Simulation summary

Task: estimate the DFT-r2SCAN result for Al1 Co2 Zr1 [Fm-3m].
Answer: compression modulus 150 GPa

Q: What does DFT-r2SCAN give for Zn1 Zr3 [Pm-3m]?
A: The magnetic moment per atom is 0.00 μ_B/atom.

Q: What does DFT-r2SCAN give for B1 Ce2 Pt2 Rh4 [I4/mmm]?
A: The compression modulus is 194 GPa.

Q: What does DFT-r2SCAN give for PbVF6 [P-1]?
A: The ρ is 5.13 g/cc, the energy relative to competing phases is 2 meV per atom and the crystal binding energy relative to isolated atoms is 4.53 eV/atom.

Q: What does r²SCAN+rVV10 give for Ga2 Li1 Pd1 [Fm-3m]?
A: The G is 36 GPa and the Young's modulus (Y) is 97 GPa.

Task: estimate the DFT-r2SCAN result for the (10-13) facet of La1 Sn1 Zn1 [P63/mmc].
Answer: surface energy σ 1.03 J/m^2

Q: What does DFT-r2SCAN give for In2 Y3 Zn1 [P4/mmm]?
A: The G is 36 GPa and the Young's modulus (Y) is 92 GPa.

Q: What does r²SCAN+U give for γ-copper divanadate?
A: The magnetic moment per atom is 0.00 μ_B/atom.

Task: estimate the DFT-r2SCAN result for the (001) facet of Fe1 Pd4 [I4/m].
Answer: surface energy σ 1.75 J/m^2

Task: estimate the DFT-r2SCAN result for As1 H1 Ti2 [Cmcm].
Answer: magnetic moment per atom 0.00 μ_B/atom

Q: What does DFT-r2SCAN give for Ag6 Cr1 F12 [R-3] (remark: the magnetic order is undecided)?
A: The magnetic moment per atom is 0.00 μ_B/atom.

Task: estimate the DFT-PBEsol result for Cr4 Ti1 Zr1 [P-3m1].
Answer: magnetic moment per atom 0.00 μ_B/atom

Q: What does r²SCAN+rVV10 give for NaPtAlO4 [Imma]?
A: The G is 77 GPa and the Young's modulus (Y) is 201 GPa.

Task: estimate the DFT-r2SCAN result for the (101) facet of Na2 S4 Si1 Sr1 [I-42m] (remark: perhaps lowered by a distortion).
Answer: surface energy σ 0.48 J/m^2

Q: What does DFT-r2SCAN give for Al1 Ni2 Ta1 [Fm-3m]?
A: The ρ is 10.34 g/cc, the energy relative to competing phases is 13 meV per atom, the crystal binding energy relative to isolated atoms is 5.69 eV/atom and the DOS at E_F is 0.51 per eV per atom.

Q: What does DFT-r2SCAN give for Fe3Ga3Ge2 [P-1]?
A: The maximum local magnetic moment is 2.55 μ_B, the magnetisation μ_0M is 0.00 T, the abs((N_↑ − N_↓)/(N_↑ + N_↓)) at E_F is 0.00 % and the energetic preference for ferromagnetism over the lowest-lying alternative ordering is -22 meV per magnetic atom.

Q: What does PBEsol+DMFT at 600 K with a fixed double counting, paramagnetic give for Fe4 Y1 Zr1 [F-43m]?
A: The paramagnetic DMFT band gap is 0.0 eV, the ratio of the DMFT effective mass to the band mass is 2.63, the γ per formula unit (DMFT) is 63.3 mJ/(mol K²), the maximum DMFT instantaneous local moment √⟨m_z²⟩ is 2.15 μ_B and the maximum single-axis long-lived local moment of the paramagnetic phase from DMFT is 1.22 μ_B.

Q: What does DFT-r2SCAN give for La2NiCu3 [Pmm2]?
A: The compression modulus is 76 GPa.

Task: estimate the r²SCAN+rVV10 result for LiSCN [Pnma].
Answer: volume 14.6 Å³ per atom

Task: estimate the DFT-HSE06 result for Ba1 Br1 N1 Sr1 [R3m].
Answer: theoretical minimum vertical gap between the valence and conduction bands 2.51 eV and theoretical energy gap including spin-orbit interaction 2.49 eV

Task: estimate the DFT-r2SCAN result for niobium gallium carbide MAX phase.
Answer: compression modulus 188 GPa

Q: What does DFT-r2SCAN give for Ni4 Sb4 Zr3 [I-42m]?
A: The ρ is 7.47 g/cc, the energy relative to competing phases is -72 meV per atom and the crystal binding energy relative to isolated atoms is 4.90 eV/atom.

Q: What does DFT-r2SCAN give for the (10-10) surface of WFe2 [P63/mmc]?
A: The work function Φ is 4.51 eV.

Task: estimate the DFT-HSE06 result for Al1 La2 Te1 [Cmcm].
Answer: theoretical energy band gap 0.00 eV

Task: estimate the revTPSS result for Mn1 Pd1 [P4/mmm].
Answer: formation enthalpy -0.34 eV/atom

Task: estimate the DFT-r2SCAN result for Au1 La1 Sb2 [P4/nmm].
Answer: ρ 9.08 g/cc, energy relative to competing phases 40 meV per atom, crystal binding energy relative to isolated atoms 3.96 eV/atom and DOS at E_F 0.24 per eV per atom

Q: What does DFT-r2SCAN give for the (10-1) facet of Al1 Li1 Ni3 O5 [C2/m]?
A: The surface energy σ is 1.17 J/m^2.

Task: estimate the DFT-r2SCAN result for the (11-1) facet of Co4 Mn1 Pb6 [Cm].
Answer: surface energy σ 0.36 J/m^2

Q: What does DFT-r2SCAN give for cubic trilithium bismuthide?
A: The volume is 18.8 Å³ per atom.

Q: What does DFT-r2SCAN give for Mg1 Ru2 W1 [Fm-3m]?
A: The magnetic moment per atom is 0.00 μ_B/atom.

Q: What does r²SCAN+U give for BIT [Cc]?
A: The formation enthalpy is -2.32 eV/atom.

Experiment gives Fe2 O14 P4 Sr1 (P-1) a volume of 12.15 Å³/atom (298 K, diffraction).
Task: estimate the r²SCAN+U result for Fe2 O14 P4 Sr1 [P-1].
Answer: volume 12.3 Å³ per atom